DFT results

ScInN2 (space group P-4m2), +1% biaxial strain in the (001) plane | LDA | V/N: 14.6 Å³ per atom
rock-salt niobium carbide, ε_biax = +0.8% in the (111) plane | PBEsol | density of states N(E) averaged over approximately E_F ± 0.2 eV: 0.363 states/eV per atom | average Fermi velocity: 8.109 10⁵ m/s | free-carrier plasma energy averaged over all directions: 7.513 eV | intraband plasma frequency ω_p (E ∥ ab): 7.476 eV | intraband plasma energy for polarisation parallel to the c axis: 7.586 eV | (ρλ)_avg over directions: 7.147 10⁻¹⁶ Ω m²
NbVCB (space group R3m, no. 160) | MACE-MPA-0 (machine-learned potential) | V/N: 10.6 Å³ per atom
ZrNi2Si2 (space group I4/mmm, no. 139) | r2SCAN | theoretical band-gap energy: 0.00 eV
InAlP2 (space group P-4m2) | PBEsol (remark: without LO-TO splitting) | top zone-centre optical mode: 413 cm^-1
AlHf2 (space group I4/mcm, no. 140) | PBEsol | ρλ along the c-axis: 8.668 10⁻¹⁶ Ω m²
niccolite (nickel arsenide) | PBEsol (remark: without LO-TO splitting) | top zone-centre optical mode: 297 cm^-1
Si3C (space group P-4m2, no. 115) | LDA (remark: doubtful: it includes the strain energy of another functional's geometry) | ΔE_mix vs. Fd-3m Si and Fd-3m C: 271.5 meV/atom
delafossite CuGaO2 (space group R-3m) | PET-OMAD-S (machine-learned potential) (remark: without LO-TO splitting) | top zone-centre optical mode: 696 cm^-1 [measured: highest zone-centre phonon 729 cm⁻¹ (rhombohedral delafossite, Raman spectroscopy)]
anatase TiO2 (space group I41/amd) | PET-OMAD-S (machine-learned potential) | lowest zone-center optical phonon frequency (negative if imaginary): 124.6 cm^-1 | average lattice thermal conductivity at 300 K: 8.681 W/(m·K) | basal-plane (⊥ c) lattice thermal conductivity at T = 300 K: 10.38 W/(m·K) | lattice thermal conductivity κ_L along c at 300 K: 5.275 W/(m·K) | mean phonon thermal conductivity κ_ph at 300 K, excluding phonon-isotope scattering: 8.704 W/(m·K) [measured: TiO2 (I41/amd): thermal conductivity 13.9 W/(m K) (film, 345 nm, in the basal plane, 295 K, beam-offset time-domain thermoreflectance), thermal conductivity 4.3 W/(m K) (film, 345 nm, along c, 295 K, time-domain thermoreflectance); TiO2 (anatase, I41/amd): thermal conductivity 5.7 W/(m K) (300 nm polycrystalline sputtered film, through-thickness, electrical conductivity below 3 S/m, pulsed light heating thermoreflectance)]
ZrHfSiN3 (space group I4mm, no. 107) | PBEsol | density: 8.886 g cm⁻³ | mean distance to the closest neighbouring atom: 2.009 angstrom | lattice parameter a: 3.100 angstrom | lattice constant c: 13.21 angstrom | mean bond length between the Si site and its 6 nearest neighbours: 2.062 angstrom
Heusler ScCu2Ga (space group Fm-3m) | PET-OMAD-S (machine-learned potential) | G_VRH: 35.25 GPa | Hill-averaged Young's modulus: 95.41 GPa | elastic tensor component C11: 131.6 GPa | elastic tensor component C12: 97.06 GPa | elastic tensor component C44: 56.61 GPa | Poisson's ratio (Hill): 0.353